Benchmark for WTe2Cl6 (P-1)

### Volume
| source | value | notes |
|---|---|---|
| experiment | 28.14 Å³/atom | diffraction |
| r2SCAN+U+rVV10 | 27.74 Å³/atom | calculated |